| formula | space group | system | theory | atomic volume [Å³ per atom] | measured |
|---|---|---|---|---|---|
| CuLaMgP2 | P3m1, #156 | -1.6% biaxial strain in the (11-20) plane | DFT (LDA) | 19.1 | - |
| Zn3V | Pm-3m, #221 | - | DFT-r2SCAN | 13.6 | volume = 14.24 Å³/atom (diffraction) |